Calculated properties

* GaAl2N3 (I-4m2, No. 119): DFT-PBEsol calculated minimum direct band gap 3.162 eV; vs experiment: GaAl2N3 (alloy, P63mc): band gap = 4.87 eV (film, optical transmittance and reflectance)
* Zn2Cd2SeTe3 (C2, No. 5), fixed Zn2Cd2STe3 cell: DFT-PBEsol calculated minimum direct band gap 0.887 eV
* NaLi2BiI6 (R3, No. 146), (0001) in-plane biaxial strain of -1.5%: AM05 cell volume per atom 35.3 Å³/atom
* Ta2SiC (P63/mmc, No. 194), fixed Ta2GaC cell: DFT-PBEsol basal-plane ρe-ph at 300 K 17.26 μΩ cm, phonon contribution to the c-axis resistivity at 300 K 30.41 μΩ cm, λep 0.700, electron mean free path λ (300 K) 4.974 nm
* NaLuPo2 (R-3m, No. 166): revTPSS electron effective mass 0.42 m_e
* chalcopyrite GaAlN2, under biaxial strain of +2.4% in the (100) plane, other dimensions fixed: MS-B86bl calculated minimum direct band gap 2.622 eV
* RhNiSi4 (R-3m, No. 166): DFT-r2SCAN cell volume per atom 14.0 Å³/atom
* PdNiSn (P42/mmc): DFT-r2SCAN density of electronic states g(E) within roughly 0.2 eV on either side of the Fermi level 0.519 states/eV per atom
* BaSrZnAsSb (Pm, No. 6): HLE17 (remark: doubtful) electron effective mass 0.29 m_e
* CsYSeTe (R3m, No. 160): PET-MAD-S 1.6 (machine-learned potential) cell volume per atom 36.1 Å³/atom
* Zn5S4Te (P3m1, No. 156), uniaxially strained by -2% along [1-100]: DFT-r2SCAN calculated minimum direct band gap 0.520 eV
* Ti2NbRuAl4 (Pmmm): HSE12 calculated band-gap energy 0.00 eV
* BeCdSe2 (P-4m2, No. 115), (001) in-plane biaxial strain of +0.5%: DFT-r2SCAN a-axis lattice constant 3.935 Å, lattice constant c 5.845 Å, D_calc 5.125 g/cm^3, average nearest-neighbour interatomic distance 2.378 Å, min. Cd–1NN distance 2.627 Å, distance from Cd to its farthest first-shell neighbor 2.627 Å
* rutile SnO2 (P42/mnm), -1% biaxial strain in the (100) plane: DFT-r2SCAN cell volume per atom 12.1 Å³/atom; vs experiment: unstrained SnO2 (P42/mnm): volume = 11.97 Å³/atom (diffraction)
* Pb3CdTe4 (Cmmm, No. 65): DFT-HSE06 (remark: doubtful: the gap is so narrow that the bands may be crossed or inverted) calculated minimum direct band gap 1.014 eV
* In3SnPb2Sb3 (R3, No. 146): MACE-MPA-0 (machine-learned potential) cell volume per atom 31.5 Å³/atom
* NiAu2Cu (Pmmm, No. 47): DFT-HSE06 formation energy from the elements 0.05 eV atom⁻¹
* Li4AuNI2 (Immm): PET-MAD-S 1.6 (machine-learned potential) (remark: without LO-TO splitting) highest Γ-point phonon frequency 647 1/cm
* WMo3S8 (P-6m2, No. 187), +2.25% shear, axes [1-100] and [0001]: rVV10 total energy per atom referenced to zero strain 0.402 meV atom⁻¹, stress in shear 0.302 GPa
* Ti3Se5S (P31m, No. 157): rVV10 formation energy from the elements -1.14 eV atom⁻¹
* HfSnO4 (Pmmm): DFT-PBEsol lowest zone-center optical phonon frequency (negative if imaginary) 60.51 1/cm, lattice thermal conductivity (κxx + κyy + κzz)/3 at 300 K 23.03 W m-1 K-1, average lattice thermal conductivity of the isotopically pure crystal at 300 K 23.46 W m-1 K-1
* zincblende ZnS, +2.25% shear, axes [110] and [001]: r2SCAN+D3(BJ)-ATM static dielectric constant 8.4; vs experiment: unstrained ZnS (sphalerite, F-43m): static permittivity = 8
* Nb4Ta3Mo2 (P-3m1, No. 164): DFT-r2SCAN electrical resistivity at 300 K 19.9 μΩ cm
* In3Au6BiSb2 (P1, No. 1): optB88-vdW (remark: doubtful: it includes the strain energy of another functional's geometry) excess enthalpy over a mechanical mixture of Pm InAu2Sb and Pm InAu2Bi 2.724 meV atom⁻¹